Computed values

Q: What does r²SCAN + SOC give for tetragonal Fe₂NbHf [P4/mmm]?
A: The mL(Fe) with spins along the a direction is 0.024 μ_B and the orbital moment μL of Fe for b-axis magnetisation is 0.026 μ_B.

Task: estimate the r²SCAN + SOC result for orthorhombic PbMnO₄B [Pnma].
Answer: mL(Mn) with spins along the a direction -0.018 μ_B and orbital moment μL of Mn for b-axis magnetisation -0.012 μ_B

Q: What does r²SCAN with HSE06 band edges give for W on Sc's site in ScWN3 [R3c] (in equilibrium with the phases into which the crystal would decompose) (remark: further charges may be stable)?
A: The defect formation energy of the +2 charge state for EF at the valence band edge is -2.60 eV and the defect formation energy of the +1 charge state for EF at the valence band edge is -0.17 eV.

Q: What does r²SCAN + SOC give for orthorhombic Ni₃VNb [Cmcm]?
A: The magnetocrystalline anisotropy constant is 0.051 MJ/m³ and the magnetic anisotropy ΔE is 0.020 meV per magnetic atom.

Q: What does r²SCAN give for Ca2BiZrO6 [R3]?
A: The heat of formation is -2.74 eV atom⁻¹.

Task: estimate the r²SCAN+rVV10 result for the Mössbauer hyperfine parameters of 193Ir in tetragonal IrBa₂N [I4̄2d].
Answer: Ir quadrupole splitting -8.75 mm/s, electric field gradient (EFG) Vzz at iridium nuclei -56.7 ×10²¹ V/m² and ηQ(Ir) 0.00

Q: What does r²SCAN+U give for silver jarosite (AgFe₃S₂O₁₄H₆) (at 300 K)?
A: The phononic part of the thermal conductivity is 1.0 W/m·K, the lattice thermal conductivity κ_pure of isotopically pure material is 1.0 W/m·K, the lattice thermal conductivity κL for 100 nm grains is 1.0 W/m·K, the thermal diffusivity of the lattice is 0.41 mm²/s, the heat-capacity-weighted anharmonic linewidth (% of frequency) is 4.4 and the cubic anharmonic force as a percentage of the harmonic force at classical thermal displacements is 15.

Task: estimate the r²SCAN + SOC result for electrons in W3MoTe2Se6 [P-6m2] (remark: The undoped crystal's own electrons and holes change the coefficient by 10 μV/K or more up to 10¹⁹ per cm³ at 900 K, and the second set's often at heavier doping and lower temperature too. Those values hang on the gap, and on giving electrons and holes the same relaxation time. r2SCAN usually makes a gap too narrow. HSE06 gives these bands a gap of 1.08 eV).
Answer: largest ratio of power factor to scattering time at 300 K 23 ×10¹⁰ W/(m K² s), largest ratio of power factor to scattering time at 600 K 50 ×10¹⁰ W/(m K² s) and largest ratio of power factor to scattering time at 900 K 73 ×10¹⁰ W/(m K² s)

Task: estimate the r²SCAN+rVV10 result for Cu2HgSiTe2Se2 [C2].
Answer: absolute value of eQV_zz/h at the mercury nucleus 109 MHz and frequency of the uppermost Hg NQR line 55.6 MHz

Task: estimate the r²SCAN with HSE06 band edges result for a substitutional Ce impurity at the Hf site in ferroelectric orthorhombic hafnium(IV) oxide (in the growth that favours it most) (remark: further charges may be stable).
Answer: formation energy ΔEf with the Fermi level at the center of the bandgap 0.75 eV

Task: estimate the r²SCAN + SOC result for monoclinic Pt₂Pd₈Rh [C2/m].
Answer: orbital magnetic moment of rhodium with spins along [1 0 0.10] 0.116 μ_B, orbital magnetic moment of platinum with spins along [1 0 0.10] 0.157 μ_B, orbital magnetic moment of rhodium with spins along [0.10 0 1] 0.129 μ_B and orbital magnetic moment of platinum with spins along [0.10 0 1] 0.165 μ_B

Task: estimate the HSE result for a Ti monovacancy in sphene (calcium titanosilicate) [C2/c].
Answer: (3+/4+) level relative to the valence band maximum 0.82 eV and (2+/3+) level relative to the valence band maximum 1.49 eV

Task: estimate the HSE06 + SOC result for positive charge carriers (holes) in hexagonal PdLaAs [P6₃/mmc].
Answer: 600 K Seebeck coefficient when doped to 1e+19 carriers per cubic centimeter 0 uV/K and 600 K Seebeck coefficient when doped to 1e+21 carriers per cubic centimeter 26 uV/K

Q: What does r²SCAN+rVV10 give for monoclinic Np₂LaK₃Te₆ [C2/m]?
A: The Bader volume averaged over K sites is 22.5 Å3, the Bader volume averaged over La sites is 23.7 Å3, the Bader volume averaged over Np sites is 24.2 Å3 and the Bader volume averaged over Te sites is 51.4 Å3.

Task: estimate the r²SCAN shifted to the HSE06 gap result for monoclinic NaC₂O₃N₂H₃ [P2₁/m].
Answer: Abbe coefficient 7.5

Task: estimate the r²SCAN+rVV10 result for tetragonal ordered Tl₂Te₀.₅Se₂.₅ [I4/m].
Answer: energy above the convex hull 41 meV atom⁻¹

Q: What does r²SCAN give for Ga₅Yb₃O₁₂ garnet (at 300 K)?
A: The four-phonon scattering as a percentage of all scattering of heat-carrying phonons is 3.

Task: estimate the r²SCAN result for the Mössbauer hyperfine parameters of 197Au in orthorhombic Au₂Y₃Si₃ [Cmcm].
Answer: Au quadrupole splitting 1.62 mm/s, electric field gradient (EFG) Vzz at gold nuclei 14.9 ×10²¹ V/m² and ηQ(Au) 0.35

Task: estimate the r²SCAN with HSE06 band edges result for a substitutional S impurity at the F site in titanite-type AlCaSiO₄F (in the growth that favours it most) (remark: further charges may be stable).
Answer: defect formation energy of the +2 charge state for EF at the valence band edge 0.99 eV

Task: estimate the r²SCAN result for monoclinic RbAuSe₂O₈ [C2/m] (at 300 K).
Answer: four-phonon scattering as a percentage of all scattering of heat-carrying phonons 17 and coherence contribution to lattice thermal conductivity in percent 17

Task: estimate the HSE result for trigonal Np₂KI₆ [P3̄1m].
Answer: calculated band gap Eg 0.53 eV

Q: What does HSE06 + SOC give for conduction electrons in rhombohedral ordered Ba₀.₈Sr₀.₂Te [R3̄m]?
A: The largest ratio of power factor to scattering time at 300 K is 9.7 ×10¹⁰ W/(m K² s), the largest ratio of power factor to scattering time at 600 K is 23 ×10¹⁰ W/(m K² s) and the largest ratio of power factor to scattering time at 900 K is 40 ×10¹⁰ W/(m K² s).

Task: estimate the r²SCAN result for hexagonal GaNiDy₃S₇ [P6₃].
Answer: Curie-Weiss temperature ΘCW (4f moments not included) -116 K

Q: What does r²SCAN give for triclinic Zn₆AuCo [P1̄]?
A: The first-neighbor distance r(Co–Zn) is 2.50 Å, the dNN(Zn–Zn) is 2.59 Å and the first-neighbor distance r(Au–Zn) is 2.62 Å.

Q: What does HSE give for the (001) surface of monoclinic Ir₂Y₅O₁₂ [C2/m] (YO₂ termination above 2 O, from the bulk band edges)?
A: The surface EA is 4.05 eV.

Q: What does r²SCAN give for monoclinic Ir₂Ni₄Fe [C2/m]?
A: The electric field gradient (EFG) Vzz at iridium nuclei is -3.46 ×10²¹ V/m², the ηQ(Ir) is 0.95, the absolute value of eQV_zz/h at the iridium nucleus is 68.3 MHz and the frequency of the uppermost Ir NQR line is 38.9 MHz.

Q: What does r²SCAN+rVV10 give for the Mössbauer hyperfine parameters of 197Au in triclinic Au₂AgF₁₂ [P1̄]?
A: The Au quadrupole splitting is -1.07 mm/s, the electric field gradient (EFG) Vzz at gold nuclei is -9.75 ×10²¹ V/m² and the ηQ(Au) is 0.48.

Task: estimate the HSE06 + SOC result for trigonal Bi₂Ca₂Ba [P3̄m1].
Answer: intrinsic Seebeck coefficient along the c axis at 900 K -24 uV/K

Task: estimate the r²SCAN result for the Mössbauer hyperfine parameters of 197Au in tetragonal AuBaGe₃ [I4mm].
Answer: Au quadrupole splitting -0.29 mm/s, electric field gradient (EFG) Vzz at gold nuclei -2.75 ×10²¹ V/m² and ηQ(Au) 0.00

Experiment gives ThOTe (P4/nmm) an optical gap of 1.45 eV (at an unstated temperature, by optical absorption, on a single crystal).
Task: estimate the G0W0 from HSE06 result for tetragonal thorium oxide telluride [P4/nmm] (on the r2SCAN structure) (remark: it relaxed far from the starting structure).
Answer: calculated minimum direct energy gap 1.96 eV

Task: estimate the r²SCAN+rVV10 and r²SCAN result for tetragonal dipotassium tetrachloroplatinate [P4/mmm].
Answer: polaronic electron mass 2.7 m_0

Task: estimate the r²SCAN with HSE06 band edges result for a substitutional O impurity at the F site in monoclinic strontium pentafluoroaluminate [P2₁/c] (site 4e at 0.37 0.01 0.78, in the growth that favours it most).
Answer: formation energy ΔEf with the Fermi level at the center of the bandgap 1.18 eV